First-principles data

RPA@PBEsol predicts that MgVRh2 (No. 225) (remark: doubtful: it includes the strain energy of another functional's geometry) has a formation energy of -0.44 eV per atom.

hybrid DFT (HSE06) gives Cu3AsSe4 (Pc) (remark: doubtful: it includes the strain energy of another functional's geometry) a formation energy of -0.12 eV per atom. In the lab, Cu3AsSe4 (I-42m) shows a formation enthalpy of -150 kJ/mol (at 298 K, by electromotive force measurements).

HSE06+D3(BJ) predicts that HfPt3Se6Te2 (No. 156) (remark: doubtful: it includes the strain energy of another functional's geometry) has a formation energy of -0.70 eV per atom.

r2SCAN+D3(BJ) predicts that LaZnGa (P63/mmc) has a formation energy of -0.60 eV per atom.

DFT (r2SCAN) gives MgHg2S3 (No. 9) a formation energy of -0.70 eV per atom.

PET-OMAD-S (machine-learned potential) predicts that ordered Sn0.5Ge0.5C2 (No. 156) has a formation energy of 1.12 eV per atom.

DFT-PBEsol predicts that Zr8CuNiGa2 (No. 89) has a formation energy of -0.35 eV per atom.

TPSS gives D019 Co3Mo (No. 194) a formation energy of -0.06 eV per atom. In the lab, it shows a formation enthalpy of -21.2 kJ/mol (298 K, solid-electrolyte emf data).